Calculated properties

formula, space group, case, lab value, theory, remark, result
CuCaP, No. 194, -1% equibiaxial strain in (0001), "CuCaP (hexagonal, planar Cu-P sheets, P63/mmc): optical gap 2.5 eV (film, optical transmission and reflection)", DFT (PBEsol), -, theoretical band-gap energy 0.00 eV
orthorhombic MgGeN2, -, -0.75% equibiaxial strain in (001), -, DFT (PBEsol), -, average volume per atom 11.7 A^3/atom
CoNiC2O6, No. 148, -, -, PET-OMat-S (machine-learned potential), -, average volume per atom 9.5 A^3/atom
cubic SrTiO3, Pm-3m, at 2 GPa, SrTiO3 (Pm-3m) at ambient pressure: volume 11.91 Å³/atom (diffraction), WC, -, average volume per atom 11.7 A^3/atom
WV2TiN4, No. 25, -0.8% equibiaxial strain in (001), -, GFN1-xTB (tight binding), -, average volume per atom 8.0 A^3/atom
Au4Y3, No. 148, -, "a = 13.366, c = 5.964 Å (296 K, X-ray diffraction)", r2SCAN meta-GGA, -, crystallographic density Dx 11.20 g/cm³; mean nearest-neighbour (NN) spacing 2.900 Å; unit-cell edge length a 13.42 Å; c-axis lattice parameter 6.018 Å; mean distance between the yttrium site and the 10 closest atoms 3.127 Å
In4S5Se, C2, +2.4% biaxial strain in the (010) plane, -, DFT (PBE), -, unit-cell edge length a 11.93 Å; b-axis length 6.534 Å; c-axis lattice parameter 7.377 Å; crystallographic density Dx 4.839 g/cm³; mean nearest-neighbour (NN) spacing 2.602 Å; smallest first-neighbour distance of selenium 2.766 Å
TiO2(B), No. 12, "uniaxial strain ∥ [010]: +1.5%, transverse dimensions constant", "unstrained TiO2 (anatase, I41/amd): electron mass 1 m_e (single crystal)", DFT (PBEsol), doubtful, electron band mass 2.15 m_0
Al6P3As2Sb, No. 5, -, -, PBE+D3(BJ), -, reciprocal of the direction-averaged inverse hole effective mass 0.286 m_0
SnCdAu2S4, No. 121, -, -, PBEsol+D3, -, average volume per atom 23.2 A^3/atom
Na2BaV2O7, Cmcm, -, -, PBE+U, -, unit-cell edge length a 19.34 Å; b-axis length 5.538 Å; c-axis lattice parameter 5.555 Å
Cd4S3Te, No. 156, -, -, r2SCAN meta-GGA, -, theoretical band-gap energy 0.28 eV